First-principles data

MgPbSeTe (No. 160) | DFT (PBEsol) | E_form -0.71 eV/atom
trigonal Te, (101̄0)-plane biaxial strain: +1.5% | SevenNet-0+D3(BJ) (machine-learned potential) (remark: doubtful; without LO-TO splitting) | highest-frequency Γ mode without LO–TO splitting 121 cm-1 [lab value: unstrained Te (P3221): highest zone-centre phonon = 141 cm⁻¹ (Raman at room temperature)]
Cu₆MoTi (No. 25) | PET-OMAD-S (machine-learned potential) | frequency of the lowest Γ-point optical mode (negative values denote imaginary frequencies) 101.7 cm-1
SbBN₂ (No. 164) | rev-vdW-DF2 (remark: without LO-TO splitting) | highest-frequency Γ mode without LO–TO splitting 734 cm-1
Cu₂LiP₂ (No. 139) | DFT (PBE) | a 3.898 angstrom | c 9.521 angstrom | density 4.500 g/cm^3 | mean nearest-neighbour distance 2.392 angstrom | minimum first-shell distance around Cu 2.344 angstrom | longest Cu bond length in the first coordination shell 2.344 angstrom [lab value: a = 3.887, c = 9.55 Å (diffraction)]
SiO2 (C2/c), -1.6% biaxial strain in the (010) plane | AM05 | mean atomic volume 15.2 A^3/atom [lab value: unstrained SiO2 (C2/c): volume = 17.22 Å³/atom (diffraction)]
TaSiCSn (No. 25), external pressure of 20 GPa | DFT (PBE) (remark: doubtful) | mean Fermi velocity ⟨v_F⟩ 4.730 10⁵ m/s
GeSi₃ (No. 31), (001) in-plane biaxial strain of +1.5%, no out-of-plane cell relaxation | GFN1-xTB (tight binding) (remark: without LO-TO splitting) | highest-frequency Γ mode without LO–TO splitting 415 cm-1 [lab value: Si0.75Ge0.25 (diamond-type random alloy, Fd-3m): highest zone-centre phonon = 502 cm⁻¹ (film, 300 K, Raman scattering)]
AlMg (No. 166), [11̄00] axis strained uniaxially by -2% | DFT (PBEsol) (remark: without LO-TO splitting) | highest-frequency Γ mode without LO–TO splitting 306 cm-1
MgGeN₂ (No. 166) | DFT-LDA | electron effective mass m* 0.39 mₑ
alpha-GeSe (Pnma) | rev-vdW-DF2 | mean atomic volume 23.4 A^3/atom [lab value: volume = 22.91 Å³/atom (diffraction)]
Zn₃V (No. 221), (001) in-plane biaxial strain of -4.5%, no out-of-plane cell relaxation | SevenNet-0 (machine-learned potential) (remark: without LO-TO splitting) | highest-frequency Γ mode without LO–TO splitting 260 cm-1
Mg₂BaP₂ (No. 164) | WC | mean atomic volume 24.6 A^3/atom
NbO (Pm-3m) | DFT (PBEsol) | mean atomic volume 12.3 A^3/atom [lab value: volume = 12.44 Å³/atom (diffraction)]
ZrTe₂ (No. 164) | PBE+D3(BJ) | frequency of the lowest Γ-point optical mode (negative values denote imaginary frequencies) 101.1 cm-1
Cu₅Mn₂O₆ (No. 162) | PBE+U | largest local magnetic moment (spin contribution) 4.070 μ_B
AlNbO4 (P-4m2) | DFT-LDA | mean atomic volume 9.5 A^3/atom
Ge₄TeSe₃ (No. 160), external pressure of 8 GPa | DFT (PBEsol) | a 7.720 angstrom | c 9.484 angstrom | density 6.667 g/cm^3 | mean nearest-neighbour distance 2.670 angstrom | minimum first-shell distance around Ge 2.661 angstrom | longest Ge bond length in the first coordination shell 2.808 angstrom
PdLiKBr₄ (No. 47) | HSE06@PBE | calculated direct band gap 2.259 eV
Sb3Ga2P4As (R3m) | DFT (PBE) | density of states within about 0.2 eV of the Fermi energy 0.171 states/eV per atom
Co₄MgGe₆ (No. 121) | DFT (PBE) | E_form -0.25 eV/atom
MnWB2 (Amm2) | DFT (PBEsol) | total magnetic moment per atom 0.46 Bohr magnetons per atom
BiInSeTe2, sheet | DFT-LDA | electron effective mass m* 0.24 mₑ
PtPdSe2S2 (P21/c), +0.8% biaxial strain in the (001) plane | DFT-LDA (remark: doubtful: the k-points may have missed a band edge, or a crossing of bands) | electron effective mass m* 0.68 mₑ
A15 GaV₃ (No. 223), ↑↓↑↓ spin stacking of (111) planes | DFT (PBE) | mean atomic volume 13.8 A^3/atom
CuNb (No. 187) | r2SCAN meta-GGA | density of states within about 0.2 eV of the Fermi energy 0.762 states/eV per atom | mean Fermi velocity ⟨v_F⟩ 5.288 10⁵ m/s
Ru₃PtSiGe₃ (No. 6) | SevenNet-l3i5 (machine-learned potential) | frequency of the lowest Γ-point optical mode (negative values denote imaginary frequencies) 73.79 cm-1
NbTaLi₂O₆ (No. 8) | MACE-MPA-0 (machine-learned potential) | mean atomic volume 12.8 A^3/atom
Mo₂Ti₂CN (No. 119) | r2SCAN meta-GGA | a 4.239 angstrom | c 8.468 angstrom | density 6.845 g/cm^3 | mean nearest-neighbour distance 2.022 angstrom | minimum first-shell distance around Ti 2.047 angstrom | longest Ti bond length in the first coordination shell 2.121 angstrom
MoWS₂Se₂ (No. 156), [112̄0] axis strained uniaxially by +2% | PBE+D3(BJ) | E_strained − E_unstrained 4.434 meV atom⁻¹ | uniaxial normal stress (compression negative) 3.819 GPa
WZrGe₄ (No. 3), (001)-plane biaxial strain: +1.5% | DFT (PBE) | a 6.974 angstrom | unit-cell edge length b 5.102 angstrom | c 8.660 angstrom | density 9.144 g/cm^3 | mean nearest-neighbour distance 2.698 angstrom | minimum first-shell distance around W 2.684 angstrom
K2PtH4 (I4/mmm) | optB88-vdW | G_VRH 9.13 GPa | E_VRH 23.52 GPa | C11 28.14 GPa | C12 11.87 GPa | C13 12.73 GPa